CuAu-type In0.5Ga0.5P
functional: GGA-PBE
cell length a: 4.039 Å
c-axis length: 5.759 Å

ordered Ga1.5Al0.25In0.25O3 (P1)
functional: r2SCAN+D3(BJ)
remark: doubtful: it includes the strain energy of another functional's geometry
formation energy: -2.17 eV/atom

ordered In1.5Al0.5O3 (R3), neutral vacant In site (Va_In) (site 1 of 3), 40 atoms/cell
functional: GGA-PBEsol
total spin magnetic moment of the cell: 3 μB
maximum local spin moment: 0.332 μB

platinum diselenide, Sb atom occupying a Se lattice site (Sb_Se) in a sheet, 12.5% Sb-doped
functional: GGA-PBE
mean density of states in a window of roughly ±0.4 eV centred on EF: 0.410 states/eV per atom

H2FeO2, sheet
functional: HSE03
remark: doubtful: the result may owe much to the strain of another method's geometry
ionization energy: 2.50 eV

InGa5Te6 (Cm)
functional: r2SCAN+D4
hole effective mass mh* harmonically averaged over directions: 0.307 m₀

ordered Zr0.5Hf0.5O2 (P21/m)
functional: HSE06@PBE
calculated largest gap near EF: 6.500 eV
calculated HOMO-LUMO gap: 6.500 eV

Ni2MgSn (Fm-3m), (110) slab, 12.9 Å thick film
functional: SevenNet-0 (machine-learned potential)
surface formation energy: 0.82 J/m²

ordered Sn0.5Ge0.25Si1.25C (Pm)
functional: GGA-PBEsol
formation energy: 0.63 eV/atom

copper diphosphide (P21/c), (001) slab, 13.7 Å thick film
functional: GGA-PBEsol
⟨dNN⟩: 2.208 Å
z_max − z_min of the slab's atomic positions: 12.59 Å
minimum interatomic distance: 2.167 Å

MoAl5 (P-1), Zn atom occupying an Al lattice site (Zn_Al) (next to 9 Al and 3 Mo), on 1 of 30 sublattice sites
functional: LDA
remark: doubtful: it includes the strain energy of another functional's geometry
ΔE_sub: 0.16 eV

RuCo2 (P-3m1)
functional: AM05
total magnetic moment per atom: 0.97 μ_B/atom

GeSi2O6 (C2), N atom occupying an O lattice site (N_O) (site 3 of 3), 2.78% N-doped
functional: HSE06@PBE
calculated HOMO-LUMO gap: 3.109 eV
total spin magnetic moment of the cell: 1 μB
maximum local spin moment: 0.297 μB

NiGaS2Br2 (Pmm2), neutral S interstitial (S_i), 24-atom supercell, referenced to the pure elements
functional: r²SCAN
remark: doubtful: it includes the strain energy of another functional's geometry
defect formation enthalpy ΔHf: 0.75 eV

PtS2 (P-3m1), sheet, 2 layers
functional: PBE+D3(BJ)
CBM effective mass: 0.37 m₀

In2CO (P3m1)
functional: GGA-PBE
bulk modulus: 96 GPa

SrNi2As2, (101)-oriented film, roughly 8 angstroms thick, using the ordered phase's crystallographic axes, outermost arsenic atoms replaced by antimony
functional: LDA
work function φ: 4.63 eV

rock-salt hafnium monocarbide (Fm-3m), (110) slab, 8.1 Å thick film
functional: GGA-PBE
work function φ: 3.68 eV
observed: HfC (Fm-3m): work function = 4.63 eV

HfZr3O8 (Pmm2), neutral O vacancy (site 4 of 6), 24-atom cell, from the pure elements
functional: MACE-MPA-0 (machine-learned potential)
defect formation enthalpy ΔHf: 6.03 eV

SrPbHfZrO6 (R3m)
functional: SevenNet-0 (machine-learned potential)
formation energy: -2.92 eV/atom

InGaSe2 (P3m1), sheet, 1 layer
functional: LDA
remark: doubtful: it includes the strain energy of another functional's geometry
formation energy: -0.46 eV/atom

ordered Ta0.25Nb0.75O2 (Pmmm)
functional: r²SCAN
calculated electronic band gap: 0.00 eV

WSTe (P-3m1)
functional: LDA
calculated electronic band gap: 0.23 eV

TiMoNi4 (C2/m), (110) surface, 5.0 Å film
functional: GGA-PBE
work function φ: 3.81 eV

chromium trichloride (C2/m)
functional: vdW-DF
CBM effective mass: 2.24 m₀

α-quartz silicon dioxide (P3121), (0001) slab, 16.4 Å thick film
functional: SCAN
ionization energy: 8.74 eV
observed: SiO2 (amorphous): ionisation energy = 9.4 eV

magnesium arsenide (P42/nmc), neutral vacant As site (Va_As) (site 1 of 3), Mg-rich limit, 40-atom supercell
functional: PET-OMat-S (machine-learned potential)
defect formation enthalpy ΔHf: 1.65 eV

Fe3Pt6NiAg2 (C2/m)
functional: GGA-PBE
formation energy: -0.07 eV/atom

HfRu (R-3m)
functional: GGA-PBEsol
mean density of states in a window of roughly ±0.4 eV centred on EF: 0.260 states/eV per atom
Drude plasma energy ħω_p averaged over directions: 4.527 eV
bare in-plane plasma frequency ωp,ab: 4.537 eV
Drude plasma energy ħω_p along the c axis: 4.508 eV
ρ0λ averaged over transport directions: 19.75 10⁻¹⁶ Ω m²
basal-plane ρλ: 19.64 10⁻¹⁶ Ω m²

ordered In0.5Ga0.5N (P3m1), (11-20) slab, 5.0 Å thick film
functional: GGA-PBEsol
surface formation energy: 1.52 J/m²

BiSb3Se6 (Cm)
functional: MACE-MPA-0+D3(BJ) (machine-learned potential)
lowest optical phonon frequency at Γ (imaginary shown as negative): 46.89 1/cm

PbSn2Se3 (P-3m1), (11-20) slab, 6.4 Å thick film
functional: GGA-PBEsol
⟨dNN⟩: 2.878 Å
z_max − z_min of the slab's atomic positions: 4.004 Å
minimum interatomic distance: 2.821 Å